Formula  Case  Theory  Average volume per atom [Å3/atom]  measured
rock salt PbTe  under 1 GPa  r2SCAN  33.9  PbTe (Fm-3m) at ambient pressure: volume 33.73 Å³/atom (diffraction)